Calculated properties

Co2YPrSi2 (space group P6_3/mmc, #194) by GGA-PBE => V/N 18.9 A^3/atom
ordered GaTe0.25Se0.5S0.25 (space group P3m1, #156), ordered P3m1 structure with 12% unlike-atom pairs by PBE+D3(BJ) => V/N 25.2 A^3/atom
rock-salt strontium sulfide by GGA-PBE => V/N 28.0 A^3/atom [experimental value: volume 27.26 Å³/atom (diffraction)]
CdFeTe2 (space group P-4m2), +1% biaxial strain in the (001) plane by GGA-PBE => V/N 31.6 A^3/atom
WHfN2 (space group P-6m2, #187) by optB88-vdW => V/N 10.9 A^3/atom
BiTaNa2O6 (space group P4/mmm, #123), uniaxial [100] strain of +2% by GGA-PBEsol => V/N 13.8 A^3/atom
ordered Zn0.5Hg0.5Se0.75Te0.25 (space group Pm, #6) by r2SCAN meta-GGA => V/N 27.4 A^3/atom
ordered Ba0.5Sr0.5ZrS3 (space group P-6m2, #187), pressure: 2 GPa by GGA-PBE => V/N 24.3 A^3/atom
Al3Ga2InN6 (space group Cm, #8) by GGA-PBE => V/N 11.8 A^3/atom
titanium nitride (TiN), uniaxial [111] strain of +1.5% by GFN1-xTB (tight binding) => V/N 9.2 A^3/atom [experimental value: unstrained TiN (Fm-3m): volume 9.49 Å³/atom (diffraction)]
InGaSb2 (space group P3m1), -1% biaxial strain in the (0001) plane by CHGNet 0.3.0 (machine-learned potential) => V/N 32.9 A^3/atom
wurtzite GaN (space group P63mc) by PET-OMAD-S (machine-learned potential) => V/N 11.4 A^3/atom [experimental value: volume 11.52 Å³/atom (diffraction)]
alpha-quartz germanium dioxide by rigid-ion Morse (force field) => V/N 16.6 A^3/atom [experimental value: volume 13.53 Å³/atom (diffraction)]
MgGeN2 (space group R3m) by GGA-PBEsol => V/N 12.0 A^3/atom
ordered Na0.5Li0.5Ta0.5Nb0.5O3 (space group R3, #146) by r2SCAN+rVV10 => V/N 11.2 A^3/atom
MgZn2O3 (space group P3m1), -1.5% biaxial strain in the (10-10) plane by GGA-PBE => V/N 12.1 A^3/atom
Hf4Sn2SiGeO16 (space group P-4m2) by PET-OMat-S (machine-learned potential) => V/N 12.4 A^3/atom
SiGe (space group P63/mmc) by r2SCAN meta-GGA => V/N 17.9 A^3/atom
ordered In0.75Al0.25P0.875As0.125 (space group P3m1, #156) by GFN1-xTB (tight binding) => V/N 25.2 A^3/atom
NbTaScYO8 (space group P2, #3) by r2SCAN meta-GGA => V/N 12.2 A^3/atom
ordered Cd0.25Mg0.75S (space group P3m1, #156) by GGA-PBE => V/N 23.8 A^3/atom
WMoReSe9 (space group P3m1, #156) by r2SCAN meta-GGA => V/N 31.0 A^3/atom
ZrSi3O8 (space group C2, #5) by GGA-PBEsol => V/N 17.8 A^3/atom
AlAgLi2N2 (space group Pmn2_1, #31), pressure: 3 GPa by GGA-PBE => V/N 10.4 A^3/atom